Crystal, Space group, System, experimental value, Functional, Remark, Result
PtCuAl intermetallic, P3m1, with the lattice vectors of NiCuAl, -, DFT-PBEsol, -, in-plane ρλ product 7.300 10⁻¹⁶ Ω m²; ρλ figure of merit for c-axis transport 6.703 10⁻¹⁶ Ω m²
Al2NP, R3m, biaxially strained by +1.5% in the (0001) plane, -, PET-MAD-S 1.6 (machine-learned potential), -, elastic strain energy 4.722 meV per atom; average in-plane stress (tensile positive) 3.292 GPa
tantalum chromium molybdenum carbide (TaCrMoC3), P3m1, biaxially strained by +2% in the (0001) plane, -, MACE-MPA-0 (machine-learned potential), -, volume 10.3 Å³/atom
lead aluminum bismuth oxide (Pb2AlBiO6), Fm-3m, 4 GPa, -, DFT-PBEsol, doubtful, directionally averaged hole effective mass (harmonic mean) 0.791 m_0
germanium disulfide, P42/nmc, -, -, B3LYP, -, calculated direct band gap 2.694 eV
titanium niobium nitride (Ti6NbN7), R-3m, "ε = -2.25% along [0001], all other strain components zero", -, DFT-PBE, -, average nearest-neighbor distance 2.113 Å; smallest first-neighbour distance of titanium 2.097 Å; first-shell Ti bond distance (max.) 2.115 Å
WMo3N4, P63mc, at 5 GPa, -, DFT-PBEsol, -, volume 9.7 Å³/atom
GeSi7, P-4m2, -, -, DFT-r2SCAN, -, calculated Eg 0.73 eV
zinc tin selenide (ZnSnSe2), Imma, -, -, rev-vdW-DF2, -, calculated Eg 0.00 eV
CoAuPb4 intermetallic, I422, -, -, DFT-PBEsol, -, total magnetic moment per atom 0.23 Bohr magnetons per atom
MgZnSe2, Cm, +0.8% biaxial strain in the (100) plane, -, LAK, -, calculated direct band gap 2.955 eV
yttrium scandium indium nitride (Y6ScInN8), R-3m, -, -, DFT-PBEsol, -, a-axis length 3.395 Å; c-axis length 65.74 Å; ρ_calc 6.113 g/cm³; average nearest-neighbor distance 2.382 Å; smallest first-neighbour distance of yttrium 2.371 Å; first-shell Y bond distance (max.) 2.418 Å
Cd2SSe, P3m1, biaxially strained by +1.5% in the (11-20) plane, -, Stillinger-Weber (force field), -, volume 26.8 Å³/atom
TiWAl4 intermetallic, Amm2, +2% uniaxial strain parallel to [001], -, EAM (force field), -, volume 17.1 Å³/atom
tin germanide (SnGe), Imm2, +3.6% uniaxial strain parallel to [010], -, DFT-r2SCAN, -, a-axis length 4.310 Å; b-axis lattice constant 4.490 Å; c-axis length 18.21 Å; ρ_calc 5.409 g/cm³; average nearest-neighbor distance 2.629 Å; smallest first-neighbour distance of tin 2.656 Å
barium lanthanum niobium oxide (Ba2LaNbO6), Fm-3m, -, -, PBE0, -, calculated direct band gap 5.194 eV
SnGeRhVTe6, -, "sheet, biaxial in-plane strain ε = +1.2%", -, DFT-HSE06, doubtful, EA 4.26 eV
Pb2CGe, P-4m2, -, -, DFT-PBE, -, mean density of states in a window of roughly ±0.2 eV centred on EF 0.311 states/eV per atom; shear modulus (VRH average) 14.39 GPa; Young's modulus E in the Hill approximation 39.26 GPa; C11 60.47 GPa; C12 50.74 GPa; C13 38.70 GPa
hafnium titanium vanadium nitride (HfTiVN3), I4mm, -, -, PET-OMat-S (machine-learned potential), -, shear modulus (VRH average) 135.8 GPa; Young's modulus E in the Hill approximation 344.7 GPa; C11 461.2 GPa; C12 206.1 GPa; C13 108.6 GPa; C33 473.2 GPa
Ga3InSe3S, P3m1, biaxially strained by +0.75% in the (0001) plane, -, PET-OMAD-S+D3(BJ) (machine-learned potential), -, elastic strain energy 0.864 meV per atom; average in-plane stress (tensile positive) 0.798 GPa
InGa4Al3N8, Cm, +1% uniaxial strain along [001], -, DFT-PBE, -, a-axis length 11.88 Å; b-axis lattice constant 3.213 Å; c-axis length 11.31 Å; ρ_calc 5.124 g/cm³; average nearest-neighbor distance 1.947 Å; smallest first-neighbour distance of aluminum 1.914 Å
Ni3Cu3Sn2, R3m, at 3 GPa, -, DFT-r2SCAN, -, a-axis length 4.185 Å; c-axis length 20.60 Å; ρ_calc 9.631 g/cm³; average nearest-neighbor distance 2.541 Å; smallest first-neighbour distance of copper 2.526 Å; first-shell Cu bond distance (max.) 2.989 Å
CoCuAl2 intermetallic, Cmmm, -, -, SevenNet-l3i5 (machine-learned potential), -, formation energy per atom -0.30 eV per atom
indium gallium phosphide (InGaP2), P3m1, biaxially strained by -0.75% in the (10-10) plane, -, GFN1-xTB (tight binding), -, elastic strain energy 1.081 meV per atom; average in-plane stress (tensile positive) -0.963 GPa
beta-RuNb, -, -, -, DFT-PBE, -, mean density of states in a window of roughly ±0.2 eV centred on EF 1.634 states/eV per atom; ⟨vF⟩ 3.131 10⁵ m/s
calcium lead niobium oxide (CaPbNb2O6), P4/mmm, -, -, SevenNet-l3i5 (machine-learned potential), -, shear modulus (VRH average) 59.75 GPa; Young's modulus E in the Hill approximation 159.7 GPa; C11 329.7 GPa; C12 84.60 GPa; C13 79.69 GPa; C33 315.1 GPa
strontium zirconium tin oxide (Sr2ZrSnO6), I4/m, -, -, PW91, -, electron band mass 0.52 m_0
BiScSe2Te, R3m, -, -, r2SCAN+rVV10, -, volume 28.4 Å³/atom
La2F3Br3, P-6, -, -, DFT-PBEsol, without LO-TO splitting, highest optical phonon frequency at Γ 343 1/cm
wurtzite indium antimonide, -, biaxially strained by +1% in the (11-20) plane, unstrained InSb (F-43m): volume 34.12 Å³/atom (diffraction), DFT-PBE, -, volume 37.0 Å³/atom
VIn2CS, P-6m2, -, -, PET-OMat-S (machine-learned potential), -, formation energy per atom 0.18 eV per atom
manganese aluminum nitride (MnAl3N), P4/mmm, -, -, DFT-PBEsol, doubtful, formation energy per atom -0.10 eV per atom